Computed values

| Formula | Space group | System | Functional | Remark | Result | experiment |
|---|---|---|---|---|---|---|
| thenardite-type Cd2SiO4 | - | p-type conduction | HSE06 with spin–orbit coupling | - | 900 K Seebeck coefficient when doped to 1e+18 carriers per cubic centimeter 871 μV/K; 900 K Seebeck coefficient when doped to 1e+19 carriers per cubic centimeter 673 μV/K; 900 K Seebeck coefficient when doped to 1e+20 carriers per cubic centimeter 475 μV/K; 900 K Seebeck coefficient when doped to 1e+21 carriers per cubic centimeter 280 μV/K | - |
| Cu3NbSe3S | R3m | - | r2SCAN meta-GGA | - | band center of the strongest IR absorption 322 1/cm; IR intensity of the most intense mode 148 km/mol; combined IR intensity of all vibrational modes 313 km/mol; largest ωLO among the polar modes 423 1/cm | - |
| NiAs-type IrSn | - | - | r2SCAN meta-GGA | - | root-mean-square displacement of iridium along the c axis at 298 K 0.064 angstrom; rms displacement of Ir perpendicular to c at 298 K 0.080 angstrom; root-mean-square displacement of tin along the c axis at 298 K 0.083 angstrom; rms displacement of Sn perpendicular to c at 298 K 0.076 angstrom | - |
| Li2SeO4·H2O | P2_1 | conduction electrons | HSE06 with spin–orbit coupling | - | 600 K Seebeck coefficient when doped to 1e+18 carriers per cubic centimeter -531 μV/K; 600 K Seebeck coefficient when doped to 1e+19 carriers per cubic centimeter -335 μV/K; 600 K Seebeck coefficient when doped to 1e+20 carriers per cubic centimeter -153 μV/K; 600 K Seebeck coefficient when doped to 1e+21 carriers per cubic centimeter -37 μV/K | - |
| Y3Cu4Ge4 | Immm | - | r2SCAN meta-GGA | - | phonon energy ħω below which 50% of the resistivity ρ(77 K) arises 14 meV | - |
| TmCuAl | P-62m | - | r2SCAN meta-GGA | - | TCR at room temperature 0.36 % per K; 77 K resistivity 4.5 micro-ohm cm; electrical resistivity ρ at room temperature of a 8 nm wire oriented along the most favourable of the three axes 29 micro-ohm cm; current-weighted carrier mean free path ℓ (300 K) 5.7 nm; τ_Drude (300 K) 10 fs; κel at room temperature from the Wiedemann–Franz relation 27 W/mK | - |
| RbRa2Ni2F9 | R3m | - | r2SCAN+U | - | specific heat at constant volume at 298 K 0.380 J g⁻¹ K⁻¹ | - |
| BaSn(SO4)2 | P-3 | - | r2SCAN meta-GGA | has imaginary modes | minimum phonon frequency (negative if imaginary) -58 1/cm; maximum phonon wavenumber 1174 1/cm; frequency of the uppermost LO branch as q → 0 1170 1/cm | - |
| Na2Te2O7 | Imma | - | r2SCAN with spin–orbit coupling | The holes are so heavy that they may hop rather than move in bands, which the calculation assumes | thermopower S (undoped, a direction, 900 K) -879 μV/K; undoped thermopower at 900 K with ∇T along b -762 μV/K; Sc (undoped, 900 K) -836 μV/K | - |
| Sr2CuO2Cl2 | I4/mmm | - | r2SCAN meta-GGA | - | rms atomic displacement of strontium per Cartesian direction at 298 K 0.086 angstrom; rms atomic displacement of copper per Cartesian direction at 298 K 0.075 angstrom; rms atomic displacement of oxygen per Cartesian direction at 298 K 0.089 angstrom; rms atomic displacement of chlorine per Cartesian direction at 298 K 0.104 angstrom | - |
| In5S5Cl | P2_1/m | - | r2SCAN meta-GGA | without LO-TO splitting | highest optical phonon frequency at Γ 334 1/cm | - |
| Er2Mo2C3 | C2/m | conduction electrons | r2SCAN with spin–orbit coupling | The undoped crystal's own electrons and holes change the coefficient by 10 μV/K or more up to 10²⁰ per cm³ at 300 K, up to 10²¹ at 600 K and up to 10²¹ at 900 K, and the second set's often at heavier doping and lower temperature too. Those values hang on the overlap, and on giving electrons and holes the same relaxation time. r2SCAN can close a real gap | maximum PF/τ at room temperature 3.1 ×10¹⁰ W/(m K² s); maximum PF/τ at 600 K 6.3 ×10¹⁰ W/(m K² s); maximum PF/τ at 900 K 6.7 ×10¹⁰ W/(m K² s) | - |
| GeSi7 | P-43m | holes | r2SCAN with spin–orbit coupling | The undoped crystal's own electrons and holes change the coefficient by 10 μV/K or more up to 10¹⁸ per cm³ at 600 K and up to 10¹⁹ at 900 K, and the second set's often at heavier doping and lower temperature too. Those values hang on the gap, and on giving electrons and holes the same relaxation time. r2SCAN usually makes a gap too narrow. HSE06 gives these bands a gap of 0.94 eV | 900 K Seebeck coefficient when doped to 1e+18 carriers per cubic centimeter 223 μV/K; 900 K Seebeck coefficient when doped to 1e+19 carriers per cubic centimeter 418 μV/K; 900 K Seebeck coefficient when doped to 1e+20 carriers per cubic centimeter 258 μV/K; 900 K Seebeck coefficient when doped to 1e+21 carriers per cubic centimeter 97 μV/K | - |
| CuZn3InS5 | P1 | - | r2SCAN meta-GGA | - | enthalpy of formation -0.83 eV per atom | - |
| C12H24CaCl2N6O7 | C2 | p-type conduction | r2SCAN with spin–orbit coupling | - | maximum PF/τ at room temperature 11 ×10¹⁰ W/(m K² s); maximum PF/τ at 600 K 13 ×10¹⁰ W/(m K² s); maximum PF/τ at 900 K 13 ×10¹⁰ W/(m K² s) | - |
| RbCd(CO3)F | P-6c2 | - | r2SCAN meta-GGA | without LO-TO splitting | highest optical phonon frequency at Γ 1436 1/cm | RbCd(CO3)F (P-6m2): highest zone-centre phonon 1442 cm⁻¹ (powder, FTIR absorption in KBr) |